Simulation summary

Within PET-OMAD-S (machine-learned potential), NbRu2Al (P4/mmm) is found to have a min. optical phonon freq. at Γ (imag. as negative) of 161.6 1/cm. Within PET-OMAD-S (machine-learned potential), Pb4GeSe3Te2 (Cm) (remark: without LO-TO splitting) is found to have a top zone-centre optical mode of 169 1/cm. Ru₂RhNi (P3m1) was studied in PET-OMat-S (machine-learned potential), where its min. optical phonon freq. at Γ (imag. as negative) equals 114.7 1/cm. Within DFT-PBE, InGa₂P₃ (P3m1) (biaxially strained by -1.2% in the (11-20) plane) is found to have a lattice parameter along the a axis of 3.970 Å, a lattice constant c of 9.715 Å, a theoretical density of 4.306 g/cc, a mean nearest-neighbor separation of 2.391 Å, a shortest bond length from Ga to its first coordination sphere of 2.355 Å and a maximum distance from Ga to its first-shell neighbors of 2.425 Å. PtCoSi₂ (Pmc2₁) (uniaxially strained by +2.4% along [100]) was studied in DFT-PBEsol, where its density of electronic states g(E) within roughly 0.2 eV on either side of the Fermi level equals 0.195 states/eV per atom. YSc₃GaN₅ (Cm) was studied in PET-OMAD-S (machine-learned potential), where its polycrystalline shear modulus in the Voigt-Reuss-Hill approximation equals 104.4 GPa and its Young's modulus (Voigt–Reuss–Hill average) equals 261.2 GPa. Within DFT-PBE, FeCoCu (P3m1) (keeping the FeCoPt lattice) is found to have a magnetic moment per atom of 1.4 μB per atom. InY2AlN4 (P3m1) (+1% biaxial strain in the (0001) plane, other dimensions held) was studied in DFT (LDA) (remark: doubtful), where its directional harmonic mean hole mass ⟨1/mh*⟩⁻¹ equals 1.855 m_0. TiNb₃C₂N₂ (P3m1) (biaxially strained by -0.5% in the (0001) plane) was studied in DFT (r2SCAN), where its (0001) out-of-plane strain equals 0.150 %. Within SevenNet-0 (machine-learned potential), CdYPd (P-62m) is found to have a bulk modulus of 77 GPa. In the lab, WSSe (P3m1) shows an optical gap of 1.84 eV (film, 1 layer, photoluminescence band centre). 2H-WSSe was studied in PBE0@PBE, where its calculated band-gap energy equals 1.9 eV. Ta₃Nb₃C₂N₄ (Cm) (pressurized to 7.5 GPa) was studied in DFT (r2SCAN), where its density of electronic states g(E) within roughly 0.4 eV on either side of the Fermi level equals 0.320 states/eV per atom. SnGe₃ (P3m1) (uniaxially strained by +2.4% along [0001]) was studied in DFT-PBEsol, where its calculated band-gap energy equals 0.0 eV. Within PET-OMAD-S+D3(BJ) (machine-learned potential), Ga₅AlN₆ (Cm) (biaxially strained by +1.5% in the (001) plane) is found to have a strain energy of 5.243 meV/atom and an average in-plane stress (tensile positive) of 4.995 GPa. Within optB88-vdW, YVSe₄ (P-6m2) (remark: doubtful: it includes the strain energy of another functional's geometry) is found to have an E_form of -0.9 eV/atom. Within DFT (r2SCAN), rock-salt zirconium nitride (biaxially strained by +4.5% in the (110) plane) (remark: without LO-TO splitting) is found to have a top zone-centre optical mode of 466 1/cm.